| Formula | Space group | System | experiment | Theory | Remark | Result |
|---|---|---|---|---|---|---|
| tetragonal Cs2GeCl5Br (100) | I4mm, #107 | thickness t = 14.7 Å | - | HISS | doubtful: it includes the strain energy of another functional's geometry | E_surf 0.10 J/m2 |
| cinnabar-type CdTe | - | P_Cd, substitution level 1/12 | - | TM | doubtful: it includes the strain energy of another functional's geometry | substitutional energy 1.97 eV |
| Np4AsP3 | Im-3m | - | - | LDA+SOC | - | calculated VBM–CBM gap 0.00 eV |
| HoVO4 | I41/a | (001) surface, 5.5 Å film | - | HSE06 | - | electron affinity χ 3.72 eV |
| tetragonal Cu2MnSiS4 | I-42m, #121 | neutral V_Si, 32-atom host supercell, chemical potentials taken from the elemental phases | - | HSE06 | doubtful: it includes the strain energy of another functional's geometry | formation energy E_f 5.97 eV |
| In2Al3P4Sb | Cm | - | - | r²SCAN | - | formation enthalpy -0.50 eV/atom |
| monoclinic Ti5PdSb2 | C2/c, #15 | vanadium on the Ti site (6-fold site), substitution level 1/20 | - | GGA-PBEsol | - | average DOS within approximately ±0.4 eV of the Fermi level 1.169 states/eV per atom |
| monoclinic Mo2VSe6 | Cm, #8 | - | - | r2SCAN+D3(BJ) | - | volume 20.1 A^3/atom |
| YZrCo2 | P4/mmm | - | - | HSE12s | - | net spin moment 0.42 μ_B/atom |
| 1T-TiSe2 | - | - | a = 3.534 Å | rev-vdW-DF2 | - | unit-cell parameter a 3.519 Å; lattice parameter c 5.994 Å |
| LiMgPdSn-type MnFeCoSi | - | - | saturation moment per atom = 1.025 μB (5 K, SQUID magnetometry) | r²SCAN | - | net spin moment 1.00 μ_B/atom |
| trigonal Hf3TiSe4Te4 | P3m1, #156 | - | - | OFR2 | - | average DOS within approximately ±0.4 eV of the Fermi level 0.328 states/eV per atom |